Simulation summary

Zr4Al3C6 (P6_3/mmc, No. 194), +2% strain applied along the [11-20] axis by r²SCAN → D(E) averaged from about 0.4 eV below to about 0.4 eV above E_F 0.086 states/eV per atom, strain energy per atom 5.806 meV per atom, uniaxial stress (tension positive) 7.557 GPa
Y2MnCoO6 (P-6m2), -2% biaxial strain in the (11-20) plane by SevenNet-l3i5 (machine-learned potential) (remark: not the ground state) → volume 12.6 A^3/atom
hexagonal diamond Si (P63/mmc), -0.75% biaxial strain in the (0001) plane by SCC-DFTB (tight binding) → volume 20.1 A^3/atom [experiment: unstrained Si (Fd-3m): volume = 20.02 Å³/atom (diffraction)]
zinc-blende HfN, -1.2% isotropic strain within the (001) plane by PBEsol → volume 14.2 A^3/atom [experiment: unstrained HfN (Fm-3m): volume = 11.53 Å³/atom (diffraction)]
CoPd3GeSi3 (Pm), at 8 GPa by PBEsol → D(E) averaged from about 0.2 eV below to about 0.2 eV above E_F 0.285 states/eV per atom
Ca2BiTaO6 (I4/m, No. 87), 5 GPa by HSE06@PBE → calculated energy gap 3.65 eV
Na2S (P63/mmc) by PBE → lattice constant a 4.661 Å, c lattice constant 6.647 Å, crystal density 2.072 g/cc, mean nearest-neighbour (NN) spacing 2.848 Å [experiment: Na2S (cubic, Fm-3m): density = 1.856 g/cm³ (287 K)]
ordered Hf0.25Zr0.75S2 (P-42m, No. 111), 3 GPa by PBE → lattice constant a 6.216 Å, c lattice constant 6.221 Å, crystal density 4.896 g/cc, mean nearest-neighbour (NN) spacing 2.528 Å, minimum first-shell distance around S 2.447 Å, maximum first-shell bond length around sulfur 2.591 Å
WNb (Pm-3m, No. 221) by PBE → volume 16.9 A^3/atom
ordered In0.5Al0.5N (P3m1, No. 156), +0.5% isotropic strain within the (0001) plane by r2SCAN+D3(BJ) → static dielectric constant ε_0 10.1
ScAl5N6 (R3, No. 146) by PBEsol → static dielectric constant ε_0 10.0
Sr2PdO3 (Immm, No. 71), +3.6% isotropic strain within the (001) plane by r²SCAN → strain energy per atom 25.44 meV per atom, avg. in-plane stress (+ = tension) 7.046 GPa
MoCo3 (P-6m2, No. 187), at the lattice parameters of MoRu3 by PBE → net spin moment 1.20 μB/atom
RhSn (P213), -0.5% uniaxial strain along [110] by PET-MAD-S 1.6 (machine-learned potential) → volume 17.0 A^3/atom [experiment: unstrained RhSn (P213): volume = 16.90 Å³/atom (diffraction)]
PtAg3 (Pnnm, No. 58) by PBE → volume 17.1 A^3/atom
SnMoS3Te (P3m1, No. 156) by PBE+D3(BJ) → calculated energy gap 0.00 eV